Computed values

Task: estimate the rev-vdW-DF2 result for monoclinic Ba2SrIn2As2P2 [Cm, no. 8].
Answer: calculated band gap 0.36 eV

When unstrained MgSiAs2 (I-42d) is measured, the band gap is 1.83 eV.
Q: What does r2SCAN+D3(BJ) give for chalcopyrite magnesium silicon arsenide [I-42d, no. 122] (biaxially strained by +1.5% in the (001) plane)?
A: The calculated band gap is 1.34 eV.

Q: What does DFT-LDA give for trigonal GaAl2P3 [P3m1, no. 156]?
A: The calculated band gap is 1.50 eV.

Task: estimate the optB88-vdW result for rhombohedral Sn2Hg3Se2Te3 [R3m, no. 160].
Answer: calculated band gap 0.00 eV

In experiments on AgAlS2 (I-42d), the band gap is 3.19 eV (the energy of the direct band-edge exciton, at 300 K, by thermoreflectance spectroscopy, on a single crystal).
Task: estimate the GLLB-SC result for trigonal AgAlS2 (silver aluminum sulfide) [P3m1, no. 156] (biaxially strained by -1.5% in the (0001) plane).
Answer: calculated band gap 2.95 eV

Task: estimate the DFT-LDA result for ZrSn2S5Se [P3m1] (-0.8% biaxial strain in the (0001) plane).
Answer: calculated band gap 0.39 eV

Measurements on TiS2 (P-3m1) find a band gap of 0.3 eV (give or take 0.1, an indirect gap, at an unstated temperature, by angle-resolved photoemission, on a nearly stoichiometric sample).
Q: What does GFN1-xTB (tight binding) give for 1T-titanium disulfide ([11-20]–[1-100] shear strain: +2.25%)?
A: The calculated band gap is 0.00 eV.

Task: estimate the HSE result for monoclinic Fe8CoNi3 [C2/m, no. 12].
Answer: calculated band gap 0.00 eV

Task: estimate the HSE result for tetragonal Zn5InGe [P4/mmm, no. 123].
Answer: calculated band gap 0.00 eV

Task: estimate the MS0 result for rhombohedral ordered In0.25Ga0.75P0.75As0.25 [R3m, no. 160] (biaxially strained by -0.5% in the (0001) plane) (remark: doubtful: the differences between the cells may be largely numerical noise or rounding).
Answer: calculated band gap 0.68 eV

As measured, unstrained MgO (rocksalt, Fm-3m) has a band gap of 7.5 eV (approximate value).
Q: What does HSE give for tetragonal MgO (magnesium oxide) [P42/mnm, no. 136] (-1.5% uniaxial strain parallel to [110])?
A: The calculated band gap is 5.03 eV.

Task: estimate the MS2 result for triclinic CsMgBeBr5 [P1, no. 1].
Answer: calculated band gap 5.12 eV

Task: estimate the rVV10 result for rhombohedral ordered HgGaSe1.5Te0.5 [R3m, no. 160] (same cell size and shape as In2Ga2Se3Te).
Answer: calculated band gap 0.00 eV

In the lab, WSe2 (P63/mmc) shows a band gap of 1.2 eV (2H).
Q: What does evGW@r2SCAN give for 2H-tungsten diselenide [P63/mmc, no. 194]?
A: The calculated band gap is 1.40 eV.

Q: What does GGA-PBEsol give for tetragonal Ag2ZnI4 (silver tetraiodozincate) [I-4, no. 82]?
A: The calculated band gap is 1.93 eV.

Task: estimate the r²SCAN result for rhombohedral ordered Mg0.5Cd0.5S0.5Se0.5 [R3m, no. 160] (biaxially strained by -2.25% in the (0001) plane).
Answer: calculated band gap 1.80 eV

Q: What does HSE give for rhombohedral ordered SnGe0.5Si0.5O3 [R3, no. 146]?
A: The calculated band gap is 2.60 eV.

Q: What does HSE give for Sc2PdAl6 [P-3m1] (on the lattice of Y2PdAl6)?
A: The calculated band gap is 0.00 eV.

Q: What does ωB97X give for monoclinic Au4H4SeS3 [Cm, no. 8] (-2.4% (100) biaxial strain, out-of-plane dimension fixed)?
A: The calculated band gap is 6.18 eV.

Task: estimate the r²SCAN result for rhombohedral ordered Zn0.25Hg0.75S [R3m, no. 160].
Answer: calculated band gap 0.20 eV

Q: What does rVV10 give for monoclinic GaAlS2Se [Cm, no. 8] (biaxially strained by +0.5% in the (100) plane)?
A: The calculated band gap is 1.51 eV.

Q: What does rev-vdW-DF2 give for trigonal In2Al2AsBi3 [P3m1, no. 156] (same cell size and shape as In2Al2AsSb3)?
A: The calculated band gap is 0.00 eV.

Q: What does HSE give for orthorhombic Hf3TaCN3 [Pmmm, no. 47]?
A: The calculated band gap is 0.00 eV.

Task: estimate the HSE result for tetragonal ordered ZnGe0.5Si0.5As2 [I-4, no. 82].
Answer: calculated band gap 1.42 eV